Y2Sc3InN6 (space group Pmmm, No. 47) by HSE06 hybrid DFT -> calculated widest gap near the Fermi level 1.455 eV, calculated gap between filled and empty levels 1.455 eV
In6WO12 (space group R-3, No. 148), N_O (4-fold site), 4.17% N substitution by r2SCAN meta-GGA -> calculated widest gap near the Fermi level 1.623 eV, calculated gap between filled and empty levels 1.623 eV
Mg3HgZn2Te6 (space group P3m1, No. 156), Tl_Hg, site fraction 1/4 by mBEEF (remark: doubtful: the moment doesn't fit the electron count, so bands are partly filled on this k-mesh) -> calculated widest gap near the Fermi level 0.289 eV, calculated gap between filled and empty levels 0.000 eV
orthorhombic lanthanum yttrium oxide (space group Pnma, No. 62) by optB88-vdW -> calculated widest gap near the Fermi level 4.415 eV, calculated gap between filled and empty levels 4.415 eV
LaBiAl2O6 (space group R3) by PBE0-1/3 -> calculated widest gap near the Fermi level 6.058 eV, calculated gap between filled and empty levels 6.058 eV
HfTiGe2O8 (space group P2, No. 3) by r2SCAN+SOC -> calculated widest gap near the Fermi level 3.088 eV, calculated gap between filled and empty levels 3.088 eV
In2GaBP4 (space group Pm, No. 6), neutral Va_P (site 4 of 4), periodic cell with 32 atoms by HSE06 hybrid DFT (remark: doubtful: a hybrid seldom loses a moment, so this one has probably kept a false state from its start) -> calculated widest gap near the Fermi level 0.479 eV, calculated gap between filled and empty levels 0.000 eV, net spin moment of the cell 0.003 μB, largest spin moment on one atom 0.002 μB
Fr2TlTaO4 (space group Imm2, No. 44), S_O (5-fold site), 25% S substitution by r2SCAN+D3(BJ)-ATM -> calculated widest gap near the Fermi level 3.485 eV, calculated gap between filled and empty levels 3.485 eV
SrBiAsO5 (space group P-1, No. 2), neutral Va_As, periodic cell with 32 atoms by PBE0 -> calculated widest gap near the Fermi level 3.214 eV, calculated gap between filled and empty levels 3.214 eV, net spin moment of the cell 1 μB, largest spin moment on one atom 0.331 μB
SrNi2V2O8 (space group R-3), F substituting for O (4-fold site), 1 in 32 by r2SCAN meta-GGA -> calculated widest gap near the Fermi level 2.003 eV, calculated gap between filled and empty levels 0.000 eV
YLaK2O4 (space group P2/m), Rb replacing K (site 2 of 2), site fraction 1/8 by HSE06 hybrid DFT -> calculated widest gap near the Fermi level 5.022 eV, calculated gap between filled and empty levels 5.022 eV
ScGaO3 (space group C2/c, No. 15), P_O (next to 1 Ga and 2 Sc), site fraction 1/24 by DFT (PBEsol) (remark: doubtful) -> calculated widest gap near the Fermi level 1.262 eV
CdZn3Sn2O8 (space group R-3m, No. 166) by HSE06 hybrid DFT -> calculated widest gap near the Fermi level 2.006 eV, calculated gap between filled and empty levels 2.006 eV
BiTaO4 (bismuth tantalate) (space group P-1, No. 2), Ru_Ta (site 1 of 2), site fraction 1/4 by DFT (PBEsol) (remark: doubtful) -> calculated widest gap near the Fermi level 0.973 eV [lab value: undoped BiTaO4 (P-1): band gap = 2.77 eV (powder, UV-visible diffuse reflectance)]
Cd2HgSe2Te (space group Imm2), S substituting for Te, 1 in 5 by CAM-B3LYP+SOC -> calculated widest gap near the Fermi level 2.831 eV, calculated gap between filled and empty levels 2.831 eV
ZnAl2Se4 (space group P-42m) by DFT-LDA -> calculated widest gap near the Fermi level 1.846 eV, calculated gap between filled and empty levels 1.846 eV [lab value: ZnAl2Se4 (I-4): band gap = 3.68 eV (single crystal, 10 K, direct, from A exciton series limit, E||c, excitonic reflection spectra)]
Sr2NbN3 (space group C2/c), Si substituting for N (site 3 of 4), 1 in 12 by TASK (remark: doubtful) -> calculated widest gap near the Fermi level 1.168 eV
RbZn2BO3Cl2 (space group R32) by r2SCAN meta-GGA -> calculated widest gap near the Fermi level 4.369 eV, calculated gap between filled and empty levels 4.369 eV [lab value: optical gap = 6.25 eV (UV absorption edge)]
Ag2HgBr4 (silver tetrabromomercurate) (space group I-42m, No. 121), Se_Br, site fraction 1/20 by HSE06 hybrid DFT -> calculated widest gap near the Fermi level 1.286 eV, calculated gap between filled and empty levels 1.067 eV, net spin moment of the cell 1 μB, largest spin moment on one atom 0.448 μB
MgCdZnSe3 (space group P3m1, No. 156) by HSE12s -> calculated widest gap near the Fermi level 2.210 eV, calculated gap between filled and empty levels 2.210 eV
NaAgIn2Te4 (space group I-42m, No. 121) by HSE06 hybrid DFT -> calculated widest gap near the Fermi level 1.100 eV, calculated gap between filled and empty levels 1.100 eV
CdZn2Te3 (space group C2221), neutral Cd-on-Zn antisite (site 1 of 2), 24-atom cell by HSE06 hybrid DFT -> calculated widest gap near the Fermi level 1.926 eV, calculated gap between filled and empty levels 1.926 eV
BaSn2O3 (space group Pca21) by HSE06 hybrid DFT -> calculated widest gap near the Fermi level 2.087 eV, calculated gap between filled and empty levels 2.087 eV
MgCu2SiSe4 (space group Pmn2_1, No. 31), Au_Cu, site fraction 1/8 by DFT (PBEsol) -> calculated widest gap near the Fermi level 0.954 eV, calculated gap between filled and empty levels 0.954 eV
Cd2Zn2S3Se (space group Amm2, No. 38), Hg_Zn, site fraction 1/8 by GW (G₀W₀@r2SCAN) -> calculated widest gap near the Fermi level 1.741 eV, calculated gap between filled and empty levels 1.741 eV
Cs2PtSSe (space group Imm2), Rb substituting for Cs, 12.5% Rb by HISS+SOC -> calculated widest gap near the Fermi level 2.685 eV, calculated gap between filled and empty levels 2.685 eV
GeS2 (space group I-42d) by r2SCAN meta-GGA -> calculated widest gap near the Fermi level 2.966 eV, calculated gap between filled and empty levels 2.966 eV [lab value: GeS2 (phase not stated): band gap = 3.4 eV]
SrPb2F6 (space group Immm, No. 71), neutral Va_F (10-fold site), periodic cell with 36 atoms by DFT (PBEsol) -> calculated widest gap near the Fermi level 3.190 eV, calculated gap between filled and empty levels 0.534 eV
GaAl2Sb3 (space group P2, No. 3), Ge_Al (site 1 of 3), site fraction 1/8 by HSE06 hybrid DFT -> calculated widest gap near the Fermi level 0.591 eV, calculated gap between filled and empty levels 0.000 eV
Ba2SiS4 (space group P21/m), Al substituting for Si, 1 in 4 by r2SCAN meta-GGA -> calculated widest gap near the Fermi level 3.191 eV, calculated gap between filled and empty levels 0.000 eV
In7Te10 (space group R32), Ti substituting for In (site 1 of 3), 1 in 14 by HISS (remark: doubtful: the run may have ended in a false, metastable or unconverged electronic or spin state) -> calculated widest gap near the Fermi level 1.685 eV, net spin moment of the cell 1 μB, largest spin moment on one atom 1.651 μB
antifluorite magnesium germanide (space group Fm-3m, No. 225), Ag_Mg, site fraction 1/16 by HSE06 hybrid DFT (remark: doubtful) -> calculated widest gap near the Fermi level 0.543 eV, net spin moment of the cell 0.249 μB, largest spin moment on one atom 0.024 μB [lab value: undoped Mg2Ge (antifluorite, Fm-3m): band gap = 0.54 eV (298 K)]